GGA-PBEsol run on Ga₃N₂As (Imm2) finished: theoretical band gap Eg = 0.00 eV
HSE06 hybrid DFT run on AuInS₂ (R3̄m) (remark: doubtful) finished: hole effective mass (harmonic mean over directions) = 0.590 m0
PET-MAD-S 1.6 (machine-learned potential) run on K₂InScS₄ (P3̄m1) (remark: without LO-TO splitting) finished: maximum zone-center phonon frequency (no LO-TO splitting) = 356 cm-1
rMS-RPBEl run on wurtzite beryllia (P6₃mc), +2% (101̄0) biaxial strain finished: strain energy per atom = 7.808 meV per atom, mean in-plane stress σ∥ (positive = tensile) = 8.938 GPa
HSE06 hybrid DFT run on CsAgCl2 (R-3m) finished: theoretical Eg^dir = 5.381 eV
GGA-PBEsol run on IrPt₂ (P3̄m1) finished: intrinsic resistivity at 300 K = 9.7 micro-ohm cm
r2SCAN meta-GGA run on Pt₂CuGa₂ (P3̄m1) finished: lowest zone-center optical phonon frequency (negative if imaginary) = 77.21 cm-1
r2SCAN meta-GGA run on SrSnO₂ (Pmmn) (remark: doubtful) finished: conduction-band effective mass = 0.68 m0
GGA-PBEsol run on SbO₂At (Cmcm) finished: theoretical band gap Eg = 0.00 eV
HSE06 hybrid DFT run on TiCu₂Si (P4/mmm) (remark: doubtful: it relaxed to a cell whose proportions differ from the given one's by over 8%) finished: theoretical band gap Eg = 0.00 eV
HSE06 hybrid DFT run on Sr₂CN₂F₂ (P3̄m1), uniaxially strained by +1% along [11̄00] finished: lowest zone-center optical phonon frequency (negative if imaginary) = 71.89 cm-1
r2SCAN meta-GGA run on MgHgSeTe (R3m) finished: hole effective mass (harmonic mean over directions) = 0.174 m0
GGA-PBEsol run on Na₄Ni₃Pd₃ (Cm) finished: cell volume per atom = 18.5 Å3/atom
HSE06 hybrid DFT run on Hg₃ZnS₃Te (Pm) finished: theoretical band gap Eg = 0.56 eV
r2SCAN meta-GGA run on CdB₂GeO₆ (R3̄) finished: lowest zone-center optical phonon frequency (negative if imaginary) = 142.1 cm-1, average lattice thermal conductivity at room temperature = 11.15 W/m-K, κL perpendicular to c at room temperature = 12.86 W/m-K, κL,c(300 K) = 7.730 W/m-K, average lattice thermal conductivity of the isotopically pure crystal at room temperature = 11.52 W/m-K
r2SCAN0 run on Li₂BaS₂ (I4/mmm) finished: theoretical band gap Eg = 3.91 eV
SevenNet-0 (machine-learned potential) run on Ti2Sn (Cmmm) finished: cell volume per atom = 18.7 Å3/atom [measured: Ti2Sn (P63/mmc): volume 17.81 Å³/atom (diffraction)]
PET-OMAD-S (machine-learned potential) run on Pt₂SiGe (Pmc2₁) finished: bulk modulus B0 = 173 GPa
DFT-LDA run on Al2InGaTe2SeS (Cm) finished: cell volume per atom = 27.8 Å3/atom
r2SCAN meta-GGA run on D019 Ti₃In finished: average DOS within approximately ±0.2 eV of the Fermi level = 0.865 states/eV per atom, relative energy vs. the Pm3̄m polymorph = -15.79 meV per atom
r2SCAN+D3(BJ) run on alpha-beryllium bromide finished: cell volume per atom = 26.4 Å3/atom [measured: volume 26.77 Å³/atom (diffraction)]
r2SCAN meta-GGA run on NbCrN (P4/nmm), +1% uniaxial strain along [001] finished: theoretical band gap Eg = 0.00 eV
r2SCAN meta-GGA run on Ba₂Zn₃Si (P6̄m2) (remark: doubtful) finished: ρλ along the c-axis = 59.40 10⁻¹⁶ Ω m²
HSE06 hybrid DFT run on Zr2N2Se (C2/m) finished: theoretical band gap Eg = 1.12 eV
r2SCAN+rVV10 run on VMnIrNi (Pmmm), -1% uniaxial strain along [100] (remark: doubtful) finished: cell volume per atom = 12.6 Å3/atom
HISS run on RbBa2O6At (R-3) (remark: without LO-TO splitting) finished: maximum zone-center phonon frequency (no LO-TO splitting) = 704 cm-1
GGA-PBEsol run on sodium hydrogen selenide (Ama2) finished: lowest zone-center optical phonon frequency (negative if imaginary) = 48.77 cm-1, average electronic part of the relative permittivity = 2.954, orientationally averaged refractive index in the long-wavelength limit = 1.719
r2SCAN+rVV10 run on Ta₄Cr (R3̄m) finished: cell volume per atom = 16.7 Å3/atom
r2SCAN meta-GGA run on ScAlTa₂O₈ (P2/m) (remark: doubtful) finished: conduction-band effective mass = 0.97 m0
revTPSS run on InAl₃Sb₂P₂ (P3m1), +1.5% [11̄00] uniaxial strain, lateral dimensions fixed finished: theoretical band gap Eg = 0.21 eV
HSE06 hybrid DFT run on B20 PdAl, under +2.25% shear between [110] and [001] finished: theoretical band gap Eg = 0.00 eV
r2SCAN meta-GGA run on Ga2AlPTe3 (Cm) finished: theoretical band gap Eg = 0.42 eV